CsMg₄SbBi₂ in P4/mmm, neutral interstitial bismuth, 32-site supercell, all Δμ = 0 relative to the elemental phases by GGA-PBEsol (remark: doubtful) => formation enthalpy 1.5 eV
YRhPtSi₂ in Cmme by GGA-PBEsol => DOS near EF (about ±0.4 eV) 0.361 states/eV per atom
LuSF in R3̄m, (112̄0) surface, 7.8 Å slab by r²SCAN => surface energy per unit area 0.8 J m-2
Mg3IrO6 in R-3, Pt substituting for Ir (site 2 of 2), 1 in 4 by HSE (remark: not the ground state; doubtful) => calculated largest Eg near the Fermi energy 0.629 eV, calculated energy separation between the highest filled and lowest empty states 0.629 eV, total magnetization of the cell 3 Bohr magnetons, maximum spin magnetic moment on a single atom 1.727 Bohr magnetons
bismuth tellurochloride in P6₃mc, two-dimensional structure, 2 ML by rev-vdW-DF2 => calculated direct band gap 1.024 eV; vs experiment: bulk BiTeCl (polar hexagonal layered, P63mc): band gap 0.7 eV (optical spectroscopy)
Sr₂CdO₃ in Immm, (100) surface, 10.6 Å slab by HSE => ionization potential 4.3 eV
titanium monotelluride in P4/nmm, two-dimensional structure, 4 ML by r2SCAN+D3(BJ) => E_vac − EF 3.8 eV
NbV₂ in P6₃/mmc by MVS => DOS near EF (about ±0.4 eV) 1.023 states/eV per atom
Sr2CoPdN in P4/mmm by mBEEF => DOS near EF (about ±0.4 eV) 0.429 states/eV per atom
VCr₄Al in F4̄3m, iron at the chromium position, 1 in every 16 substituted by PET-OMat-S (machine-learned potential) => energy of substitution 0.0 eV
Sr₄PtAg in P4/mmm, cadmium at the silver position, 1 in every 4 substituted by r²SCAN => DOS near EF (about ±0.4 eV) 0.718 states/eV per atom
ScSeCl, neutral scandium monovacancy in a sheet, 36-atom simulation cell by r2SCAN+D3(BJ)-ATM => total magnetization of the cell 1 Bohr magnetons, maximum spin magnetic moment on a single atom 0.504 Bohr magnetons
BeCd₃S₄ in P4̄3m, antimony at the sulfur position, 1 in every 16 substituted by r2SCAN+rVV10 (remark: doubtful: it includes the strain energy of another functional's geometry) => energy of substitution 3.3 eV
AgC₄NH₃I in P1̄, neutral iodine monovacancy, 60-atom simulation cell by r2SCAN+D3(BJ) => total magnetization of the cell 1 Bohr magnetons, maximum spin magnetic moment on a single atom 0.043 Bohr magnetons
zinc-blende ZnSe in F-43m, Fe substituting for Zn, 1 in 27 by r²SCAN => lattice parameter a 5.667 Å, average bond length at the dopant site (4 nearest neighbors) 2.451 Å, per-atom volume change ΔV/V0 0.041 %
MnTa₂F₁₂ in P1̄, two-dimensional structure, 2 ML by r2SCAN+rVV10 => magnetization M 0.3 μB/atom